According to DFT-r2SCAN, La5GaGe2 (I4/mcm) has a theoretical energy band gap of 0.0 eV. At the r²SCAN with spin–orbit coupling level, Sc5FeZn4 (P4/mmm) shows a Fe orbital moment for magnetization along the c axis of 0.055 μ_B and a Fe orbital magnetic moment (spin quantization axis along a) of 0.062 μ_B. At the r²SCAN+rVV10 level, Ca2Cs3Cl6 (I4/mmm) shows a magnetization M of 0.0 μB per atom. At the DFT-r2SCAN level, NpAcPO2 (Cmcm) shows a P-site field-gradient asymmetry parameter of 0.37, an electric field gradient Vzz at O of -0.47 ×10²¹ V/m² and an O-site field-gradient asymmetry parameter of 0.37. At the r²SCAN with HSE06 band edges level, the In2AsP(001)/bismuth interface (remark: this method failed a lab check: a barrier's change between two contacts on one III–V crystal; this method failed a lab check: a barrier's change between two nitrides or other such compounds on Si or Ge) shows an Ec − EF at the interface of 0.18 eV. At the r²SCAN+rVV10 level, Te-Sb glass (13 at.% Sb, balance Te) shows a mass density ρm of 5.696 g cm⁻³. At the r²SCAN+rVV10 level, a tin(100)/calcium fluoride (110) stack shows a vertical distance across the interface of 3.08 Å. According to DFT-r2SCAN, Zn2CuIr (Cmmm) has an electric field gradient Vzz at Ir of 13.8 ×10²¹ V/m², an Ir-site field-gradient asymmetry parameter of 0.90, an absolute value of eQV_zz/h at the iridium nucleus of 273 MHz and a highest zero-field quadrupole resonance frequency of the Ir nuclei of 154 MHz. According to r²SCAN+rVV10 shifted to the HSE06 gap, K6Br5 (C2/m) has a n(0) of 1.89, a high-frequency dielectric constant of 3.57, a real refractive index (589 nm) of 1.62, a zero-frequency electronic birefringence Δn(0) of 0.045, a birefringence at a wavelength of 589 nm of 0.418 and a direct absorption onset at α = 1 μm⁻¹ of 0.98 eV. According to r²SCAN with HSE06 band edges, Cl_F in cotunnite-type barium difluoride (growth environment most conducive to this defect, lattice site 4c (0.47, 0.25, 0.83)) has a midgap formation energy of 0.72 eV. At the r²SCAN+U level, Ga3PdEu (Cmcm) shows an AFM ordering temperature (TN) of 31 K, a T_MFA of 36 K, a magnon energy bandwidth of 3.1 meV, a fastest spin-wave speed of 1.9 km s⁻¹ and a smallest spin wave velocity of 1.6 km s⁻¹. In experiments on it, the Néel temperature is 23 K (by magnetic susceptibility). According to r²SCAN+rVV10, Cu(O2)F2 (C2/m) has an intralayer hole effective mass of 8.3 mₑ, a m*_DOS,h of 11 mₑ, a NV (300 K) of 9.7e+20 per cm³, a VB1–VB2 splitting in the spin channel of the VBM of 0.10 eV and a splitting between the highest spin-up and highest spin-down valence states of 0.02 eV. At the DFT-r2SCAN level, BiNi2SnO6 (R3) shows a ΘCW of -157 K. According to r²SCAN+U, MgFeTeO6 (P312) has an rms vibrational amplitude of magnesium along a single axis at T = 298 K of 0.085 Å, an rms vibrational amplitude of iron along a single axis at T = 298 K of 0.066 Å, an rms vibrational amplitude of tellurium along a single axis at T = 298 K of 0.061 Å and an rms vibrational amplitude of oxygen along a single axis at T = 298 K of 0.077 Å. At the DFT-HSE06 level, Sb_Ge in stannite CZGeSe shows a trap level Et − Ev (+/0) of 0.55 eV and a trap depth Ec − Et (+/0) of 0.38 eV. According to DFT-HSE06, BiDyK2Se4 (P2/m) (remark: 4f levels left out) has a theoretical SOC-corrected band gap of 1.98 eV and a theoretical smallest same-k valence-to-conduction gap with SOC of 2.03 eV. According to HSE06 with spin–orbit coupling, valence-band holes in Bi2Ge3Te6 (R3m) has a 600 K Seebeck coefficient when doped to 1e+19 carriers per cubic centimeter of -16 uV/K. According to r²SCAN, Reuss's bound, as under hydrostatic pressure, alpha-arsenic (remark: it relaxed far from the starting structure) has a B0 of 8 GPa. When it is measured, the bulk modulus is 59 GPa. At the DFT-r2SCAN level, Ag9Au4Zn11 (Cmmm) shows an electric field gradient Vzz at Au of 5.15 ×10²¹ V/m², an Au-site field-gradient asymmetry parameter of 0.48, an absolute value of eQV_zz/h at the gold nucleus of 68.2 MHz and a highest zero-field quadrupole resonance frequency of the Au nuclei of 35.4 MHz. According to r²SCAN with HSE06 band edges, P on Nb's site in B-Nb2O5 (C2/c) (in the growth that favours it most) has a formation energy at the VBM for charge state +4 of -2.41 eV, a formation energy at the VBM for charge state +3 of -0.64 eV, a formation energy at the VBM for charge state +2 of 0.01 eV, a formation energy at the VBM for charge state 0 of 2.96 eV, a formation energy at the VBM for charge state -1 of 7.10 eV and a formation energy at the VBM for charge state -2 of 10.63 eV. At the HSE06 with spin–orbit coupling level, holes in MgMo2O7 (P21/c) (remark: The holes are so heavy that they may hop rather than move in bands, which the calculation assumes) shows a maximum PF/τ at 300 K of 5.6 ×10¹⁰ W/(m K² s). At the HSE06 with spin–orbit coupling level, RuSbAs (Pmn2_1) shows an undoped conductivity σ along lattice vector a divided by scattering time τ at 300 K of 2e-06 ×10¹⁸ per Ω m s, an undoped conductivity σ along lattice vector a divided by scattering time τ at 600 K of 0.0080 ×10¹⁸ per Ω m s, an undoped conductivity σ along lattice vector a divided by scattering time τ at 900 K of 0.18 ×10¹⁸ per Ω m s, a σbb/τ at zero doping and T = 300 K of 2.2e-06 ×10¹⁸ per Ω m s, a σbb/τ at zero doping and T = 600 K of 0.0081 ×10¹⁸ per Ω m s and a σbb/τ at zero doping and T = 900 K of 0.17 ×10¹⁸ per Ω m s. According to DFT-r2SCAN, the Mössbauer signal from 193Ir nuclei in IrCoAsO6 (P-31c) has an Ir quadrupole splitting of 0.49 mm/s, an electric field gradient Vzz at Ir of 3.16 ×10²¹ V/m² and an Ir-site field-gradient asymmetry parameter of 0.00. According to r²SCAN with HSE06 band edges, Sn on Ga's site in Ga4SnO7 (Pmn21) (site 4b at 0.24 0.68 0.02, in the growth that favours it most) has a midgap formation energy of 0.91 eV.